Simulation summary

Within r2SCAN+rVV10, Y2CaSe4 in I-42d, No. 122 is found to have a calculated minimum vertical gap between the valence and conduction bands of 2.17 eV. Th5Pb2O12 in I4/mmm, No. 139 was studied in HSE, where its calculated minimum vertical gap between the valence and conduction bands equals 3.86 eV. Within HSE, RbIO3 in Cmc21 is found to have a calculated minimum vertical gap between the valence and conduction bands of 3.83 eV and a calculated band-gap energy (incl. SOC) of 3.66 eV. When RbIO3 (R3m) is measured, the optical gap is 4.0 eV (at an unstated temperature). Li2GeSe3 in Cmc21, No. 36 was studied in HSE, where its calculated minimum vertical gap between the valence and conduction bands equals 2.90 eV, its volumetric mass density equals 3.74 g/cm³ and its energy above the convex hull of competing phases equals 6 meV per atom. Within optB86b-vdW, PbGe2Br3Cl3 in P1 is found to have a calculated minimum vertical gap between the valence and conduction bands of 2.44 eV. Within r²SCAN, Sr4CdZnP4 in P21/m is found to have a calculated minimum vertical gap between the valence and conduction bands of 0.84 eV. RbGeBr3 in R3m, No. 160 was studied in HSE, where its calculated minimum vertical gap between the valence and conduction bands equals 1.03 eV. anticotunnite Li2S was studied in HSE, where its calculated minimum vertical gap between the valence and conduction bands equals 5.15 eV. LiAs3O4Br2 in Pc, No. 7 was studied in r2SCAN+rVV10, where its calculated minimum vertical gap between the valence and conduction bands equals 3.05 eV. CuBaTeF in P4/nmm, No. 129 was studied in HSE, where its calculated minimum vertical gap between the valence and conduction bands equals 1.94 eV. Measurements on CuBaTeF (P4/nmm) find a band gap of 2.3 eV (P4/nmm, 298 K, bulk). LaBa2N2Cl in P-3m1, No. 164 was studied in HSE, where its calculated minimum vertical gap between the valence and conduction bands equals 1.61 eV. YBiP2O8 in I-4m2, No. 119 was studied in HSE, where its calculated minimum vertical gap between the valence and conduction bands equals 6.25 eV.